Calculated properties

When monoclinic Ag1 Cu7 O4 [P2/m, No. 10] is calculated with HSEsol, the calculated bandgap energy is 1.8 eV.
When KMnP [P4/nmm] (+1.5% biaxial strain in the (001) plane) is calculated with DFT (PBE) (remark: not the ground state), the average volume per atom is 26 A^3/atom. In experiments on unstrained KMnP (P4/nmm), the volume is 22.77 Å³/atom (diffraction).
We ran DFT (PBE) on LuFe4Ga2 [P42/mnm] and found that its magnetic moment per atom is 1.0 μ_B/atom.
When In2GaAl2N5 [R3m] is calculated with PET-OMat-S (machine-learned potential) (remark: without LO-TO splitting), the ω_max(Γ) is 789 cm-1.
When CuAu-ordered Ga2PAs [P-4m2] (-0.8% biaxial strain in the (001) plane) is calculated with PBE+D3, the directionally averaged hole effective mass (harmonic mean) is 0.129 m0, the energy relative to the unstrained structure is 1.073 meV per atom and the mean biaxial stress (tension positive) is -0.995 GPa.
When γ′-trinickel aluminide [Pm-3m, No. 221] (external pressure of 4 GPa) is calculated with DFT (PBEsol), the lattice parameter a is 3.497 angstrom, the ρ is 7.886 g cm⁻³, the nearest-neighbor distance averaged over all atoms is 2.473 angstrom, the minimum first-shell distance around Ni is 2.473 angstrom, the longest Ni–X distance (X = first-shell neighbor) is 2.473 angstrom and the ΔV/V is -1.877 %. In experiments on Ni3Al (Pm-3m) at ambient pressure, a = 3.56 Å and the density is 7.5 g/cm³.
When orthorhombic Cd1 Mg1 Sc2 V2 [Cmmm, No. 65] is calculated with DFT (PBEsol), the average volume per atom is 19 A^3/atom.
We ran GW (G0W0@PBE) on tetragonal lanthanum oxide iodide [P4/nmm, No. 129] and found that its calculated lowest direct band-gap energy E_dir is 5.445 eV. In experiments on it, the optical gap is 4.82 eV (powder, diffuse reflectance edge).